Calculated properties

Ga3PAs2 in I-4m2 by LDA → bulk modulus 79 GPa
tetragonal Ba2CaTi3O9 in P4/mmm by PBEsol → lowest optical phonon at the zone centre (negative if imaginary) -157.0 cm⁻¹
monoclinic Al4PN3 in Cm by PBEsol → bulk modulus 151 GPa
HfSnS4, atomically thin sheet by LDA → ionization potential 6.67 eV
TaTiC in P3m1 by PET-OMat-S (machine-learned potential) → bulk modulus 184 GPa
monoclinic Hf6C5 in C2/m by PET-OMAD-S (machine-learned potential) → bulk modulus 198 GPa
tetragonal Ba2ZnN2 in I4/mmm, under biaxial strain of -3% in the (100) plane by MACE-MPA-0 (machine-learned potential) (remark: without LO-TO splitting) → highest zone-center phonon 688 cm-1
hexagonal HfFe6Ge6 in P6/mmm by PBE → magnetic moment 0.84 μB/atom
orthorhombic NbRu3O8 in Cmmm, -1.5% [100] uniaxial strain by MACE-MPA-0 (machine-learned potential) → volume 11.2 Å³/atom
cubic manganese monogermanide in P213, under biaxial strain of +1.5% in the (001) plane by PBEsol → magnetic moment 0.97 μB/atom [observed: unstrained MnGe (cubic B20 (FeSi type), P213): saturation moment per atom 1 μB (ceramic, high-field magnetisation)]
trigonal Y3Sc2InAs6 in P3m1 by PET-OMAD-S (machine-learned potential) → lowest optical phonon at the zone centre (negative if imaginary) 46.26 cm⁻¹
tetragonal Mg5Se4Te in I-4m2 by PBEsol+D3(BJ) → formation energy -1.08 eV/atom
trigonal Cd2SSe in P3m1, +0.5% [0001] uniaxial strain by MACE-MPA-0+D3(BJ) (machine-learned potential) → energy relative to the unstrained cell 0.130 meV/atom, uniaxial stress, positive in tension 0.307 GPa
tetragonal nickel hydride in P42/mmc by PBEsol → volume 6.8 Å³/atom
cubic NaSr2TaS6 in Fm-3m by SevenNet-l3i5 (machine-learned potential) (remark: without LO-TO splitting) → highest zone-center phonon 404 cm-1
orthorhombic CdZnSn4O10 in Amm2 by revTPSS → electron effective mass 0.20 m_e
rutile vanadium dioxide, under biaxial strain of +2% in the (001) plane by WC → density of states within about 0.2 eV of the Fermi level 0.557 states/eV per atom, spin polarisation near the Fermi level 71.77 %, largest spin moment on one atom 0.844 μB
tetragonal BaGa2 in P4/nmm by r2SCAN → lowest optical phonon at the zone centre (negative if imaginary) 73.39 cm⁻¹
hexagonal KLiMnF4 in P63 by PBE+U → magnetic moment 0.71 μB/atom
tetragonal cesium superoxide by SCAN → volume 22.8 Å³/atom [observed: volume 24.55 Å³/atom (diffraction)]
monoclinic Ga5BP6 in Cm by PET-OMat-S (machine-learned potential) → formation energy -0.34 eV/atom
CdHgTe2 in R3m by LDA → formation energy -0.26 eV/atom
tetragonal manganese(II) sulfide in I-4m2, under biaxial strain of -1.5% in the (001) plane by PBE → lattice constant a 3.854 Å, lattice constant c 5.489 Å, density 3.545 g/cm³, mean distance to the nearest neighbour 2.365 Å, shortest distance from Mn to its first shell of neighbours 2.365 Å, longest distance from Mn to its first shell of neighbours 2.365 Å [observed: unstrained MnS (alabandite, Fm-3m): density 4.05 g/cm³ (calculated from X-ray cell)]
SiGe3C4 in P-43m by GW (G₀W₀@PBE) → calculated smallest direct gap 2.413 eV
cubic iron(II) oxide in Fm-3m, rock-salt (B1) input geometry by PBE → volume 10.0 Å³/atom [observed: volume 10.12 Å³/atom (298 K, diffraction)]
rutile-type cobalt fluoride by PBEsol (remark: not the ground state) → magnetic moment 1.00 μB/atom
GeSi3C4 in P3m1, -1.5% biaxial strain in the (0001) plane by PBEsol → energy relative to the unstrained cell 9.124 meV/atom, mean in-plane stress, positive in tension -9.100 GPa
K2Na3I5 in I4/mmm by PBEsol → elastic constant C13 5.36 GPa, elastic constant C33 33.65 GPa, elastic constant C44 4.82 GPa, Poisson's ratio (Hill average) 0.280, longitudinal speed of sound in a polycrystal 2.628 km/s, transverse speed of sound in a polycrystal 1.453 km/s
cubic BaCaYAsO6 in F-43m by PBEsol (remark: doubtful) → electron effective mass 0.41 m_e
Sr2CdInBi4 in I-4m2 by PET-OMAD-S (machine-learned potential) → elastic constant C44 16.90 GPa
cubic Mn2Ta2O7 in Fd-3m, FM spin arrangement by LDA → calculated band gap 1.16 eV
SnO2 in P6222 by MACE-MPA-0 (machine-learned potential) → energy relative to the Fd-3m structure -77.80 meV/atom